Computed values

crystal	symmetry	system	expt.	functional	remark	result
SrPdIn3	I4mm	-	-	r²SCAN	-	density 6.95 g/cc; formation energy with respect to competing phases 27 meV/atom; cohesive energy per atom 3.21 eV atom⁻¹; N(EF) 0.43 per eV per atom
(1 1 0)-oriented Ti2NbZn surface	P4/mmm	-	-	r²SCAN	-	WF 4.3 eV
(1 1 2)-oriented Pd2SeI2 surface	I41/amd	-	-	r2SCAN+rVV10	-	specific surface energy 0.5 J/m²
RbGeICl2	Cm	-	-	G0W0@r2SCAN	-	computed minimum direct gap minus fundamental gap from G0W0, excluding exciton binding 0.00 eV
(0 0 1)-oriented Al4(P2S6)3 surface	C2	-	-	r2SCAN+rVV10	-	specific surface energy 0.1 J/m²
Mn2FeB2	Cmmm	double counting: fixed, bands: r2scan, kelvin: 600	-	r2SCAN+DMFT at 600 K with a fixed double counting, paramagnetic	-	Eg (DMFT, paramagnetic) 0.0 eV; local magnetic moment at long times in dynamical mean-field theory 1.81 μB; maximum DMFT instantaneous local moment √⟨m_z²⟩ 2.33 μB
Ca4OCl6	P63mc	-	-	HSE06	-	net magnetization 0.0 μB/atom
Na10O3Cl4	I4/mmm	-	-	r²SCAN	-	E_form -1.7 eV atom⁻¹
Rb2SiAs2	Ibam	start: r²SCAN	-	G0W0@r2SCAN	-	energy of the minimum direct gap above Eg in r²SCAN-based G₀W₀ 0.38 eV
(1 1 1)-oriented Mn2Fe21B6 surface	Fm-3m	-	-	r²SCAN	-	WF 4.2 eV
(1 1 3)-oriented Ce2Rh4Pt2B surface	P4/mmm	-	-	r²SCAN	-	specific surface energy 1.8 J/m²
RuN	F-43m	-	-	r²SCAN	-	net magnetization 0.0 μB/atom
AlSiS	R-3m	-	-	HSE06	-	computed band gap Eg 1.6 eV
Ti4As3	I-43d	-	-	r²SCAN	-	net magnetization 0.0 μB/atom
Ca2RuH6	Fm-3m	-	-	r²SCAN	-	average sound velocity vm 4.04 km s⁻¹; fastest elastic wave speed in any crystal direction 6.27 km s⁻¹; minimum acoustic velocity v_min over all propagation directions 3.46 km s⁻¹; polycrystalline acoustic impedance 20.1 MRayl; κ_min (Cahill, 300 K) 1.30 W m⁻¹ K⁻¹
SrTi(BO3)2	R-3	-	-	r²SCAN	-	high-frequency dielectric constant ε∞ (r2SCAN) 3.72
NiV2Te2O10	P-1	-	-	r2SCAN+DMFT at 600 K, paramagnetic	-	maximum DMFT instantaneous local moment √⟨m_z²⟩ 1.88 μB; maximum persistent local magnetic moment along one axis in the paramagnetic state (DMFT) 1.82 μB; Eg (DMFT, paramagnetic) 2.37 eV
Ti2Cr3Pt3	Pmmm	-	-	r²SCAN	-	cell volume per atom 15 Å³/atom
Ti2VO6	P42/mnm	-	-	r2SCAN+U	-	density 4.37 g/cc; formation energy with respect to competing phases 21 meV/atom
CaWO4	I41/a	-	formation enthalpy = -381.5 kcal/mol, or -2.757 eV/atom (298 K, hydrogen reduction equilibrium)	r2SCAN+U	-	E_form -2.8 eV atom⁻¹
Y5Zr3N8	R-3m	-	-	r²SCAN	-	cell volume per atom 13 Å³/atom
SrZn2N2	P-3m1	-	-	r²SCAN	-	cell volume per atom 13 Å³/atom
Mn2O3	Pbca	-	Mn2O3 (ζ, perovskite, P-1): band gap = 0.45 eV (direct)	r2SCAN+U	-	computed band gap Eg 0.1 eV
Ir3Sn7	Im-3m	-	-	PBEsol+DMFT at 600 K with a fixed double counting, paramagnetic	-	Eg (DMFT, paramagnetic) 0.0 eV; mass enhancement m*/m from DFT+DMFT 1.03; Sommerfeld constant per formula unit calculated within DMFT 4.4 mJ/(mol K²); DMFT local moment μ_loc (instantaneous) 1.253 μB; local magnetic moment at long times in dynamical mean-field theory 0.00 μB
(1 0 1)-oriented Ag2MgGeO4 surface	Pc	-	-	r²SCAN	may be polar	specific surface energy 1.0 J/m²
NaGaH3	P21/c	-	-	r²SCAN	-	density 2.24 g/cc; formation energy with respect to competing phases 8 meV/atom; cohesive energy per atom 2.36 eV atom⁻¹
antiperovskite Mn3ZnN	-	-	volume = 11.88 Å³/atom (diffraction)	r²SCAN	-	cell volume per atom 12 Å³/atom
tetragonal thallium indium diselenide	-	-	volume = 27.90 Å³/atom (diffraction)	the RPA on the volume (on r2SCAN's orbitals)	-	RPA equilibrium volume 27.87 Å³/atom
Ba2AgO2Cl	R-3m	-	-	r2SCAN+rVV10	-	elastic shear modulus 14 GPa; modulus of elasticity in tension 38 GPa
face-centered cubic gold	-	-	density = 19.3 g/cm³ (fc cubic, 293 K)	revTPSS	-	density 19.26 g/cc; N(EF) 0.28 per eV per atom
Nb4AlC2	Cmcm	-	-	derived from r2SCAN and from the RPA on formation and cohesion (on r2SCAN's orbitals)	-	discrepancy in energy of formation between the random-phase approximation and the exchange-correlation functional 0.001 eV atom⁻¹
CuInMo2O8	C2/c	-	-	r²SCAN	-	density 6.04 g/cc; formation energy with respect to competing phases -6 meV/atom; cohesive energy per atom 5.20 eV atom⁻¹